Formula & Space group & System & measured & Functional & Remark & Result \\
\hline
Ni1 Rh8 & I4/mmm & (110) surface, 22.5 Å thin film & - & r²SCAN & - & E_surf 2.59 J/m² \\
bismuth niobate (BiNbO4) & C2/c & W_Nb defect, site fraction 1/4 & - & LDA & doubtful: the moment doesn't fit the electron count, so bands are partly filled on this k-mesh & net μ_spin per cell 0.530 μB; max. atomic spin moment m_s 0.343 μB \\
Ge1 In4 S3 & I4/mmm & (100) surface, 13.9 Å thin film & - & r²SCAN & - & density of electronic states g(E) within roughly 0.2 eV on either side of the Fermi level 0.239 states/eV per atom \\
As1 In3 P2 & Cc & (010) surface, 18.9 Å thin film & - & MVS & - & E_vac − E_VBM 5.67 eV \\
Hf1 Te1 & I41md & - & - & mBEEF & - & atomic volume 22.6 Å^3/atom \\
U2Pt2In & P42/mnm & (100) surface, 3.7 Å film & - & r²SCAN & - & net magnetic moment μ 0.76 Bohr magnetons per atom \\
Mn4 Nb5 W1 & P4/mmm & (110) surface, 6.5 Å thin film & - & r²SCAN & - & net magnetic moment μ 0.70 Bohr magnetons per atom \\
NbCo & Pnma & (001) surface, 10.0 Å film & - & PBEsol & - & density of electronic states g(E) within roughly 0.2 eV on either side of the Fermi level 0.861 states/eV per atom \\
Ag3 K1 S1 Se3 Zr1 & R3m & - & - & PBEsol & - & E_form -0.73 eV per atom \\
Ag1 Bi1 P2 S6 & P-1 & As_S defect (site 2 of 6), site fraction 1/24 & - & r²SCAN & - & energy of substitution 1.48 eV \\
Au1 In1 Ni2 & P6mm & (10-10) surface, 10.2 Å thin film & - & HSEsol & - & work function 4.43 eV \\
ordered GaP0.75Sb0.25 & I-42m & - & - & HSE06 & - & computed E_g (direct) 1.625 eV \\
Cu1 Ga1 Mn1 & P-6m2 & (11-20) surface, 10.2 Å thin film & - & AM05 & - & work function 4.40 eV \\
ordered Zn0.5Hg0.5Se & Cm & - & - & Stillinger-Weber (force field) & - & atomic volume 25.3 Å^3/atom \\
Ni4ZnO5 & C2/m & (100) surface, 8.5 Å film & - & HSE06 & not the ground state; doubtful: it includes the strain energy of another functional's geometry & E_surf 3.77 J/m² \\
Mo2 V7 & C2/m & (100) surface, 9.0 Å thin film & - & SCAN+rVV10 & - & computed band gap 0.00 eV \\
Ni1 Y2 Zn1 & P4/mmm & (110) surface, 4.8 Å thin film & - & HISS & - & work function 3.24 eV \\
Ru7 Ta3 Ti2 & P-3m1 & - & - & PBEsol & - & E_form -0.16 eV per atom \\
B19 TiPt & Pmma & - & TiPt (Pm-3m): volume = 16.26 Å³/atom (diffraction) & PBEsol & - & atomic volume 15.1 Å^3/atom \\
ScHfZr6 & Amm2 & - & - & SCAN+rVV10 & - & density of electronic states g(E) within roughly 0.4 eV on either side of the Fermi level 0.898 states/eV per atom \\
Pt1 S1 Te1 & P21/m & neutral V_Pt defect, simulation box of 24 atoms & - & rev-vdW-DF2 & - & density of electronic states g(E) within roughly 0.4 eV on either side of the Fermi level 0.353 states/eV per atom \\
Co3 Si1 U2 & P63/mmc & (10-10) surface, 8.7 Å thin film & - & PBEsol+SOC & - & net magnetic moment μ 0.19 Bohr magnetons per atom \\
As1 Cu1 Se2 & Pnma & Mn_Cu defect, 6.25% Mn-doped & - & r2SCAN+D3(BJ) & doubtful: the moment doesn't fit the electron count, so bands are partly filled on this k-mesh & net μ_spin per cell 5 μB; max. atomic spin moment m_s 4.287 μB \\
S4 Se3 Zn7 & R3 & Br_Se defect, site fraction 1/6 & - & r²SCAN & - & unit-cell parameter a 10.41 Å; cell length c 9.598 Å; average distance from the dopant site to its 4 nearest neighbors 2.675 Å; per-atom volume change ΔV/V_0 2.868 % \\